Simulation summary

According to r2SCAN+D3(BJ), tetragonal BaO3Ti has a theoretical band gap of 2.24 eV. Experimentally, BaO3Ti (P4mm) has a band gap of 3.3 eV (perovskite, approximate).
At the PBE+D3(BJ) level, S6W2Zr (P3m1) ((0001) biaxial strain, ε = -0.5%) shows a lattice constant a of 3.254 Å, a lattice constant c of 17.96 Å, a density of 6.566 g/cm³, a mean distance to the nearest neighbour of 2.453 Å, a shortest distance from W to its first shell of neighbours of 2.426 Å and a longest distance from W to its first shell of neighbours of 2.429 Å.
At the HSE level, ordered Ti0.5Zr0.5S2 (P3m1) shows a theoretical band gap of 0.99 eV.
At the MACE-MPA-0 (machine-learned potential) level, AlN2Y (P-6m2) (remark: without LO-TO splitting) shows a top optical phonon of 652 cm⁻¹.
At the GGA-PBE level, Br6MnNb (P-31m) shows a net moment of 0.50 μB per atom.
According to GGA-PBEsol, Ga2La (P6/mmm) ((0001) biaxial strain, ε = +0.75%) has a lowest optical phonon at the zone centre (negative if imaginary) of 48.34 cm⁻¹.
At the r²SCAN level, CoNiO4Pd2 (C2/m) shows a net moment of 0.15 μB per atom.
At the GGA-PBE level, O6SnSr2Zr (Pmm2) shows a mean electron mass of 0.31 electron masses.
According to DFT-LDA, CdGa4MgO8 (F-43m) ((001) biaxial strain, ε = -1%) has a volume of 10.8 Å³ per atom.
According to r²SCAN, PbZnS2 (P-4m2) has a hole mass (harmonic mean over directions) of 0.608 m_e.
According to HSE06@PBE, H6LaO6Y (P-6) ((0001) biaxial strain, ε = -1.2%) has a theoretical smallest direct gap of 5.534 eV.
At the MS2 level, BiGeSbSe4 (I-4m2) shows a theoretical band gap of 0.00 eV.
According to r²SCAN, Hg3Mg4O7 (R-3m) has a density of 8.453 g/cm³, a mean distance to the nearest neighbour of 2.226 Å, a lattice constant a of 3.115 Å, a lattice constant c of 56.86 Å and a mean distance from the Hg site to its 6 nearest neighbours of 2.403 Å.
At the DFT-LDA level, Co4RuSi10 (Immm) (remark: doubtful: it includes the strain energy of another functional's geometry) shows an energy of formation of -0.53 eV per atom.
According to GGA-PBEsol, Al3Pt2 (P-3m1) has a volume of 15.9 Å³ per atom.
According to GGA-PBEsol, GdNi5 (P6/mmm) ([11-20] axis strained uniaxially by -3%) has a volume of 13.0 Å³ per atom. As measured, unstrained GdNi5 (P6/mmm) has a volume of 13.79 Å³/atom (diffraction).
According to HSE, CO4Ti (Cmmm) has a theoretical smallest direct gap of 1.038 eV.
According to GGA-PBEsol, O6PbRu2Zr (P4/mmm) has a theoretical band gap of 0.00 eV.
According to DFT-LDA, WC3O8 (C2) has an energy of formation of -1.35 eV per atom.
At the PBE+D3(BJ) level, IOY (P4/nmm) shows a lowest optical phonon at the zone centre (negative if imaginary) of 55.23 cm⁻¹, a mean electronic relative permittivity of 4.938, a long-wavelength refractive index (mean over directions) of 2.222 and a birefringence (extraordinary less ordinary index) of -0.190.
According to GGA-PBEsol, perovskite F3KMg (Pm-3m) (+3% [110] uniaxial strain, lateral dimensions fixed) (remark: without LO-TO splitting) has a top optical phonon of 466 cm⁻¹. When unstrained F3KMg (Pm-3m) is measured, the highest zone-centre phonon is 456.7 cm⁻¹ (single crystal, infrared reflectivity at room temperature).
At the GW (G0W0 from PBE) level, ordered GaTe0.5Se0.5 (P-6m2) (under 3 GPa) (remark: doubtful: the step to a band edge, which was taken from another method's bands, may not hold here) shows a theoretical smallest direct gap of 0.842 eV. Measurements on GaTe0.5Se0.5 (alloy, monoclinic, C2/m) find a band gap of 1.8 eV (nanostructure, photoluminescence).
According to PBE+D3(BJ), AgO2 (Cmcm) has a volume of 12.0 Å³ per atom.
At the r²SCAN level, hexagonal Li3Sb (P63/mmc) shows a theoretical band gap of 0.85 eV. Measurements on it find a band gap of 1.0 eV (hexagonal, n-type photocathode).